tetragonal MnCuF4 in I4/mcm by r2SCAN meta-GGA → E_f -2.4 eV/atom
tetragonal TlRh2Mg in P4/mmm by r2SCAN meta-GGA → ρ 11.16 g/cm³, E_coh 3.92 eV/atom, N(EF) 0.35 per eV per atom
monoclinic Cd2Rb2O3 in P21/c by r2SCAN meta-GGA → average volume per atom 19 Å3/atom
tetragonal RuBaRbO4 in P4/nmm by r2SCAN meta-GGA → average volume per atom 16 Å3/atom
triclinic IrRuNa2O6 in P-1 by r2SCAN+rVV10 → E_f -1.3 eV/atom
monoclinic CoF3 in C2 by r2SCAN+U → average volume per atom 14 Å3/atom; vs observed: CoF3 (R-3c): volume 12.09 Å³/atom (diffraction)
Rb2AgF6 in I4/mmm by r2SCAN meta-GGA → E_f -2.0 eV/atom
tetragonal In4PtIr2Sr in P4/mmm by r2SCAN meta-GGA → E_f -0.5 eV/atom
orthorhombic NiGd2BaO5 in Immm by r2SCAN+U → E_f -3.1 eV/atom
tetragonal ZnMn2As2 in P-4m2 by HSE06 hybrid DFT → calculated min. direct gap 1.22 eV
monoclinic AgTe2Br in P21/c by HSE06 hybrid DFT → calculated bandgap 1.7 eV
rhombohedral NbCr2ScS6 in R-3 by r2SCAN+rVV10 → magnetic moment per atom 0.8 μB per atom
tetragonal Mn3Rb5F14 in I4/mmm by r2SCAN+U → calculated min. direct gap 1.81 eV
rhombohedral InZnLi3Si2 in R3m by r2SCAN+rVV10 → calculated bandgap 0.1 eV
cubic SnCl2 in Fm-3m by r2SCAN+rVV10 → magnetic moment per atom 0.0 μB per atom
Mg5Pb in R-3m by r2SCAN meta-GGA → ρ 3.73 g/cm³, E_hull (compound itself excluded from the hull) 72 meV atom⁻¹, E_coh 1.91 eV/atom, N(EF) 0.36 per eV per atom